We ran r²SCAN on Cu3Au-type LiAu3 and found that its mean specific surface energy of the Wulff polyhedron is 0.94 J m⁻², its percentage area of the main crystallographic form in the equilibrium habit is 60 %, its flatness of the crystal's equilibrium form is 1, its Wulff shape elongation is 1, its sphericity Ψ of the equilibrium particle shape is 0.94 and its formation energy at a particle size of 5 nm is -0.244 eV per atom. When gallium monosulfide [R-3m, #166] is calculated with r²SCAN, the bulk modulus is 25 GPa. As measured, GaS (P63/mmc) has a bulk modulus of 37 GPa. We ran r²SCAN+rVV10 on the tellurium(IV) oxide(100) surface [P41212, #92] (remark: perhaps lowered by a distortion) and found that its surface energy γ is 0.5 J m⁻². When BiMg8RhSn14O40 [Pm, #6] is calculated with r²SCAN, the modulus of elasticity in shear is 64 GPa and the Young's modulus is 169 GPa. When anhydrous magnesium sulfate [I-4, #82] is calculated with r²SCAN, the bulk modulus is 12 GPa. Experimentally, MgSO4 (Cmcm) has a bulk modulus of 64.11 GPa (neutron powder diffraction to 6.4 GPa at room temperature). We ran r²SCAN+rVV10 on AgInTeS [I212121, #24] and found that its net magnetic moment μ is 0.0 Bohr magnetons per atom. We ran r²SCAN on the Co3Ir3Al2(104) surface [P4/mmm, #123] and found that its surface energy γ is 2.3 J m⁻². We ran r²SCAN on the (001) surface of Sr2AgO3 [Immm] and found that its surface energy γ is 0.8 J m⁻².